Computed values

Q: What does r²SCAN+U give for α-cobalt orthosilicate?
A: The net moment is 0.00 μB/atom.

Task: estimate the DFT (r2SCAN) result for NaCaBe2(BO3)2F (#9).
Answer: shear modulus 57 GPa and Young's modulus 138 GPa

Task: estimate the DFT (r2SCAN) result for LiSb3O4Cl2 (Amm2).
Answer: density 5.09 g/cm³, energy above competing phases 26 meV/atom and cohesive energy 3.81 eV/atom

Task: estimate the DFT (r2SCAN) result for Pr5Sn3 (#193).
Answer: volume 33.0 Å³/atom

Task: estimate the DFT (r2SCAN) result for a (10-10)-oriented Li6MgGa2 surface (#166).
Answer: work function 3.39 eV

Task: estimate the DFT (LDA) result for a (110)-oriented Sc4Ru7Ge6 surface (#229).
Answer: surface energy 1.99 J/m2

Task: estimate the r²SCAN+rVV10 result for KNa2Mg2H7 (I4/mmm).
Answer: bulk modulus 35 GPa

Q: What does DFT (r2SCAN) give for CoAuSe4 (#10)?
A: The largest atomic moment is 1.48 μB, the magnetisation is 0.00 T and the size of the spin polarisation at Fermi level is 0.00 %.

Q: What does DFT (r2SCAN) give for NaLaRuH6 (#216)?
A: The bulk modulus is 62 GPa.

Q: What does r²SCAN+rVV10 give for CaLaO2(O2) (#8)?
A: The density is 4.45 g/cm³, the energy above competing phases is 125 meV/atom and the cohesive energy is 5.56 eV/atom.

Task: estimate the spin-polarised G₀W₀@HSE06 result for MnSnF6 (#148) (start: HSE06).
Answer: margin from the conduction edge up to the lowest empty d level by G0W0 from HSE06 4.21 eV

Q: What does DFT (r2SCAN) give for the (100) surface of AlZrTaO6 (P42nm)?
A: The surface energy is 1.34 J/m2.

Q: What does r²SCAN+rVV10 give for Tl2MnSiTe4 (#121)?
A: The largest atomic moment is 4.38 μB, the magnetisation is 0.00 T and the lead of parallel spins over the best other order is -18 meV per magnetic atom.

Q: What does DFT (r2SCAN) give for Ti4AgC3 (P63/mmc) (remark: the magnetic order is undecided)?
A: The largest atomic moment is 0.05 μB, the magnetisation is 0.03 T, the size of the spin polarisation at Fermi level is 15 % and the lead of parallel spins over the best other order is 1 meV per magnetic atom.

Q: What does DFT (r2SCAN) give for a (110)-oriented AgAl5S8 surface (#216)?
A: The surface energy is 0.63 J/m2.

Task: estimate the hybrid DFT (HSE06) result for calcite-type gallium borate.
Answer: calculated least direct gap 6.24 eV, calculated band gap with spin-orbit coupling 6.24 eV, density 4.978 g/cm³ and energy above competing phases -8 meV/atom

Q: What does DFT (r2SCAN) give for NaAgAl2Se4 (#82)?
A: The bulk modulus is 46 GPa.

Task: estimate the DFT-PBEsol result for La4Os6O19 (#197).
Answer: bulk modulus 144 GPa

Task: estimate the hybrid DFT (HSE06) result for InOF (Fddd).
Answer: calculated least direct gap 3.11 eV

Task: estimate the derived from r²SCAN and from the RPA on formation and cohesion (on r²SCAN's orbitals) result for Sc2GeS (#166).
Answer: excess of the RPA's formation energy over the functional's 0.079 eV per atom

Task: estimate the DFT (r2SCAN) result for Sr2Bi (#139).
Answer: energy of formation -0.94 eV/atom

Q: What does G0W0 with spin-orbit coupling give for strontium metaniobate (#15)?
A: The calculated band gap is 4.98 eV.
As measured, SrNb2O6 (P21/c) has a band gap of 4.18 eV (powder, UV-vis diffuse reflectance absorption edge).

Task: estimate the r²SCANh result for Fe11O12 (P-1).
Answer: band gap by r2SCANh 1.17 eV

Q: What does PBEsol+DMFT at 600 K with a fixed double counting, paramagnetic give for Nb2Mn3Ni (P63/mmc)?
A: The paramagnet's gap by DMFT is 0.0 eV, the mass enhancement by DMFT is 1.89, the electronic heat capacity coefficient γ by DMFT, per formula unit is 26.5 mJ/(mol K²), the largest instantaneous local moment along one axis by DMFT is 2.40 μB and the paramagnet's largest lasting local moment along one axis by DMFT is 1.16 μB.